Crystal & Symmetry & System & expt. & Method & Remark & Result \\
\hline
NaMnH3 & Pm-3m & -1.5% biaxial strain in the (111) plane & - & GGA-PBEsol & not the ground state & maximum atom-resolved spin moment 3.736 μ_B; energy difference ΔE with respect to the unstrained lattice 1.725 meV per atom; average in-plane normal stress (+ tensile, − compressive) -1.688 GPa \\
PtCr$_{2}$FeO$_{6}$ & No. 65 & - & - & PBE+U & - & maximum atom-resolved spin moment 4.280 μ_B \\
CoMnAs & No. 129 & - & - & GGA-PBE & - & maximum atom-resolved spin moment 3.168 μ_B \\
nickel dibromide (NiBr$_{2}$) & No. 166 & +1.6% biaxial strain in the (0001) plane & unstrained NiBr2 (R-3m): ordered moment 2 μB (for Ni) & GGA-PBE & - & maximum atom-resolved spin moment 1.408 μ_B \\
FeTaO4 & P21/c & +1.2% uniaxial strain along [100] & unstrained FeTaO4 (P42/mnm): ordered moment 2.96 μB (for Fe, 77 K) & GGA-PBE & - & maximum atom-resolved spin moment 3.837 μ_B; energy difference ΔE with respect to the unstrained lattice 0.737 meV per atom; uniaxial stress (tension positive) 1.946 GPa \\
NiPtFeMn & No. 65 & - & - & GGA-PBEsol & - & maximum atom-resolved spin moment 2.981 μ_B \\
tetragonal BaCaV₂O₆ & P4/mmm & (001)-layered antiferromagnetic order & - & GGA-PBE & doubtful & maximum atom-resolved spin moment 0.285 μ_B \\
VCl$_{2}$I$_{2}$ & No. 65 & - & - & r²SCAN+D3(BJ) & - & maximum atom-resolved spin moment 1.190 μ_B \\
Co$_{2}$Rh$_{6}$La$_{3}$B$_{6}$ & No. 69 & - & - & GGA-PBE & - & maximum atom-resolved spin moment 0.000 μ_B \\
ordered MnS$_{0.8}$Se$_{0.2}$ & No. 160 & - & - & GGA-PBE & - & maximum atom-resolved spin moment 4.725 μ_B \\
BiV$_{2}$Sr$_{5}$O$_{10}$ & No. 8 & - & - & r²SCAN & - & maximum atom-resolved spin moment 1.630 μ_B \\
MnCd$_{3}$As$_{2}$I$_{2}$ & No. 156 & spins alternating (0001) planes & - & HSE & - & maximum atom-resolved spin moment 4.469 μ_B \\
GaOsBa$_{2}$O$_{6}$ & No. 225 & - & - & r²SCAN & not the ground state & maximum atom-resolved spin moment 1.355 μ_B \\
NiClI & - & 2D form, +2.4% biaxial strain in its plane & - & GGA-PBE & doubtful & maximum atom-resolved spin moment 1.349 μ_B \\
Tl2CoAlF7 & Imma & - & - & PBE+U & - & maximum atom-resolved spin moment 2.810 μ_B \\
K4CrPtF12 & R-3m & - & - & GGA-PBEsol & - & maximum atom-resolved spin moment 1.904 μ_B \\
lanthanum vanadite (LaVO$_{3}$) & No. 221 & - & LaVO3 (phase not stated): ordered moment 1.31 μB (for V, 4.2 K) & TPSS & not the ground state; doubtful & maximum atom-resolved spin moment 1.653 μ_B \\
VSr$_{4}$O$_{6}$ & No. 167 & - & - & PBE+U & - & maximum atom-resolved spin moment 0.980 μ_B \\
Pb$_{3}$CuEu$_{5}$ & No. 193 & - & - & PBE+U & - & maximum atom-resolved spin moment 6.760 μ_B \\